Calculated properties

potassium metaniobate (P4mm)
functional: r2SCAN meta-GGA
cost of alternating chains (X) in r2SCAN: 1.58 eV/Å²
cost of alternating along a chain (X) in r2SCAN: 43.4 eV/Å²
least force constant against tilts in r2SCAN: 1.38 eV/Å² for each anion that moves

rock-salt europium sulphide, U: 6.6
functional: r2SCAN+U, on the try's structure
nearest-neighbor exchange coupling J1 (r2SCAN+U, positive = ferromagnetic): 0.940 meV
Σj Jij (r2SCAN+U): 7.2 meV
Curie–Weiss temperature from r2SCAN+U: 36 K
observed: Curie-Weiss temperature 19 K

rubidium niobate (P4mm)
functional: r2SCAN meta-GGA
calculated Eg: 2.10 eV

GaIn₃P₄ (P-43m)
functional: DD-r2SCANH with spin-orbit coupling
calculated Eg: 1.66 eV
observed: In0.75Ga0.25P (P63mc): band gap 1.6 eV (nanostructure, 10 K, photoluminescence assigned to band-to-band emission)

rutile germanium(IV) oxide (P4₂/mnm)
functional: r2SCAN meta-GGA
net magnetization: 0.00 μB per atom